Computed values

Task: estimate the optB86b-vdW result for potassium sodium gold phosphide (KNa₂Au₃P₂) (R3̄m).
Answer: V/N 23 A^3/atom

Task: estimate the r²SCAN+rVV10 result for (C₃H₉S)₂(B₁₂H₁₂) (R3̄).
Answer: V/N 12 A^3/atom

Task: estimate the r²SCAN+rVV10 result for RbKCeTeO6 (F-43m).
Answer: V/N 15 A^3/atom

Task: estimate the r²SCAN result for K2Zr3OF12 (R-3m).
Answer: V/N 14 A^3/atom
In experiments on K2Zr3OF12 (R-3m), the volume is 13.69 Å³/atom (diffraction).

Q: What does r²SCAN give for HoThSbO2 (I4mm)?
A: The V/N is 20 A^3/atom.

Task: estimate the r²SCAN result for Zn₂GaTe₂SeI (Cm).
Answer: V/N 30 A^3/atom

Q: What does r²SCAN give for intermetallic Pd₂Cu₃Zn₄In (Cmmm)?
A: The V/N is 14 A^3/atom.

Task: estimate the r²SCAN result for Ge(TeO₃)₂ (P2₁).
Answer: V/N 14 A^3/atom
In experiments on Ge(TeO3)2 (P21/c), the volume is 14.81 Å³/atom (293 K, diffraction).

Task: estimate the r²SCAN result for vacancy-ordered double perovskite Rb₂SnBr₆.
Answer: V/N 35 A^3/atom

Q: What does r²SCAN+rVV10 give for IrNbO₂Cl₄ (C2/m)?
A: The V/N is 19 A^3/atom.

Task: estimate the r²SCAN+D4 result for niobium molybdenum oxide (Nb₂Mo₂O₁₁) (C2/m).
Answer: V/N 13 A^3/atom

Q: What does r²SCAN give for HfZnAl2 (I4/mmm)?
A: The V/N is 17 A^3/atom.

Task: estimate the r²SCAN result for Mg2RuZn (Fm-3m).
Answer: V/N 15 A^3/atom

Q: What does r²SCAN give for lithium palladium hydride (Li₂PdH₂) (I4/mmm)?
A: The V/N is 10 A^3/atom.

Q: What does r²SCANh give for calcium lanthanum rhenium hydride (CaLaReH₆) (F4̄3m)?
A: The V/N is 11 A^3/atom.

Task: estimate the r²SCAN+rVV10 result for Ag2InS2I (Cmc21).
Answer: V/N 26 A^3/atom